AlGaIn₂SeTe₃ [Immm] by SevenNet-l3i5 (machine-learned potential) → volume per atom 27.9 Å³ per atom
ZrMo₂O₈ (zirconium molybdate) [P3̄m1] by r2SCAN+D3(BJ) → volume per atom 15.7 Å³ per atom; vs lab value: ZrMo2O8 (C2/c): volume 13.00 Å³/atom (diffraction)